HSE06 predicts that orthorhombic CsPrCdTe3 (Cmcm) (remark: 4f moments left out) has a magnetic moment of 0.00 μB per atom. r2SCAN gives GaV4S8 (F-43m) an absorption length at 30.4 nm (TDDFT) of 87.3 nm, an absorption length at 58.4 nm (TDDFT) of 10.2 nm, a TD-DFT reflectivity R at λ = 30.4 nm of 0.13 % and a TD-DFT reflectivity R at λ = 58.4 nm of 23.1 %. rev-vdW-DF2 predicts that tetragonal Y5CSe4 (I4/m) has a formation energy of -1.64 eV atom⁻¹. HSE06 gives Ca3SbCl3 (Pm-3m) a calculated band gap of 2.74 eV. r2SCAN+rVV10 predicts that orthorhombic Sr4Rh (Cmce) has a magnetic moment of 0.00 μB per atom. r2SCAN+rVV10 gives monoclinic Pt2SnBi3 (P21) a bulk modulus K of 100 GPa. r2SCAN gives CaTeO3 (P21) a mass per unit volume of 4.17 g cm⁻³, an E_compound − E_competing phases of 16 meV/atom and an E_coh of 4.69 eV atom⁻¹. Meep, on r2SCAN predicts that orthorhombic MnNiAs (Pnma) has a wire-grid polarizer extinction ratio at 365 nm of 25.4 dB and a wire grid polarizer transmission (365 nm) of 65 %. r2SCAN+rVV10 predicts that hexagonal Sc5Te3 (11-20) (P63/mcm) has a γ_surf of 0.88 J/m^2. r2SCAN gives Ba(OH)I (Pnma) a formation energy of -2.07 eV atom⁻¹. Measurements on BaPuO3 (Pnma) find a volume of 16.84 Å³/atom (diffraction). r2SCAN predicts that BaPuO3 (Pnma) has a volume of 16.9 Å³/atom. r2SCAN+rVV10 predicts that cubic In3GaBi4 (210) (P-43m) has a γ_surf of 0.45 J/m^2.